* LiCuS [F-43m], at 8 gigapascals: DFT-HSE06 calculated smallest valence-to-conduction band gap at the same k-point 2.723 eV
* InGa2Al3As6 [Cm]: PBE0@PBE calculated smallest valence-to-conduction band gap at the same k-point 2.321 eV
* ordered CdS0.5Se0.5 [P-4m2], (001)-plane biaxial strain: +4.5%: PBE0@PBE calculated smallest valence-to-conduction band gap at the same k-point 2.133 eV
* LiGeTaO5 [C2/c], +2.4% [010] uniaxial strain: DFT-PBEsol calculated smallest valence-to-conduction band gap at the same k-point 3.808 eV
* TlBr [F-43m]: GW (G0W0@PBE) calculated smallest valence-to-conduction band gap at the same k-point 4.920 eV [lab value: TlBr (CsCl structure, Pm-3m): smallest direct gap 3.02 eV (4.2 K, X6+ to X6-)]
* In2O3 [P3121]: HSE06@PBE calculated smallest valence-to-conduction band gap at the same k-point 1.586 eV [lab value: In2O3 (Ia-3): band gap 2.7 eV]
* rock-salt ZnO [Fm-3m], (001)-plane biaxial strain: -0.5%: DFT-HSE06 calculated smallest valence-to-conduction band gap at the same k-point 3.923 eV [lab value: unstrained ZnO (P63mc): band gap 3.2 eV (bulk)]
* CsCl-type CsF: DFT-PBEsol calculated smallest valence-to-conduction band gap at the same k-point 6.060 eV
* B4N3P [Cm]: PBE0@PBE calculated smallest valence-to-conduction band gap at the same k-point 3.721 eV
* InGaO3 [R-3], uniaxial ε_[1-100] = +1%, ε⊥ = 0: DFT-PBEsol calculated smallest valence-to-conduction band gap at the same k-point 1.764 eV [lab value: unstrained InGaO3 (β-Ga2O3 type, C2/m): band gap 3.3 eV (approximate)]
* cubic BaTiO3 [Pm-3m], -2.4% [110] uniaxial strain: B3LYP calculated smallest valence-to-conduction band gap at the same k-point 3.334 eV [lab value: unstrained BaTiO3 (Pm-3m): band gap 3.41 eV (thermal gap from high-temperature equilibrium conductivity (above 600 C), conductivity minimum vs PO2)]
* S [P3221], +1.5% equibiaxial strain in (0001), other strain components zero: r²SCAN+D3(BJ) calculated smallest valence-to-conduction band gap at the same k-point 2.477 eV
* γ-InSe, at 4.5 gigapascals: HSE06@PBE calculated smallest valence-to-conduction band gap at the same k-point 1.201 eV [lab value: InSe (rhombohedral, R3m) at ambient pressure: smallest direct gap 1.35 eV]
* Hf2GeSiO8 [I-4]: HSE06@PBE calculated smallest valence-to-conduction band gap at the same k-point 6.753 eV
* ordered Hf0.5Zr0.5O2 [Pmmn], (001)-plane biaxial strain: +1.6%: HSE06@PBE calculated smallest valence-to-conduction band gap at the same k-point 6.056 eV
* SrTiO3 [Amm2], at 3 GPa: HSEsol calculated smallest valence-to-conduction band gap at the same k-point 3.603 eV [lab value: SrTiO3 (cubic perovskite, Pm-3m) at ambient pressure: smallest direct gap 3.75 eV]
* ordered Mg0.75Zn0.25S [R-3m], at 6 gigapascals: DFT-PBE calculated smallest valence-to-conduction band gap at the same k-point 2.276 eV
* ordered InP0.5As0.5 [P3m1]: HSE06@PBE calculated smallest valence-to-conduction band gap at the same k-point 0.748 eV
* SnGeHf2O8 [Cmm2]: HSEsol calculated smallest valence-to-conduction band gap at the same k-point 3.896 eV
* Li2GaAlO4 [C2/m]: DFT (LDA) calculated smallest valence-to-conduction band gap at the same k-point 5.003 eV
* ordered Rb0.5Li0.5NbO3 [R32], same cell size and shape as KLiNb2O6: HSE06@PBE calculated smallest valence-to-conduction band gap at the same k-point 3.730 eV
* Zn4InScO7 [P63/mmc], same cell size and shape as Zn4InGaO7: DFT-HSE06 calculated smallest valence-to-conduction band gap at the same k-point 2.998 eV
* ZrPtS4 [P2/m]: DFT-HSE06 calculated smallest valence-to-conduction band gap at the same k-point 1.705 eV
* ordered W0.5Mo0.5S0.5Te1.5 [P3m1]: DFT-r2SCAN calculated smallest valence-to-conduction band gap at the same k-point 0.687 eV
* LiBiCl6 [R-3], -1% [0001] uniaxial strain: HSE06+D3(BJ) calculated smallest valence-to-conduction band gap at the same k-point 1.760 eV
* ordered Mg0.5Zn0.5O [R-3m], (0001)-plane biaxial strain: +2%: mBJ calculated smallest valence-to-conduction band gap at the same k-point 3.813 eV [lab value: Mg0.5Zn0.5O (alloy, P63mc): band gap 4.5 eV (film)]
* Hf2ZrO6 [P-3m1]: rSCAN calculated smallest valence-to-conduction band gap at the same k-point 4.231 eV
* LaScTa2O8 [Cm], -1.5% uniaxial strain along [001]: DFT-PBE calculated smallest valence-to-conduction band gap at the same k-point 3.827 eV
* ordered Cs0.5Li0.5TaO3 [P4/mmm]: RPBE calculated smallest valence-to-conduction band gap at the same k-point 2.174 eV
* BeLa2Sb2Te [P-6m2], at 6 gigapascals: r²SCAN+SOC calculated smallest valence-to-conduction band gap at the same k-point 0.791 eV
* SnO2 [P3221]: PBE0@PBE calculated smallest valence-to-conduction band gap at the same k-point 4.009 eV [lab value: SnO2 (P42/mnm): band gap 3.5 eV (n-type electrode)]
* ordered In0.75Ga0.25P0.5As0.5 [Cm]: GLLB-SC calculated smallest valence-to-conduction band gap at the same k-point 0.769 eV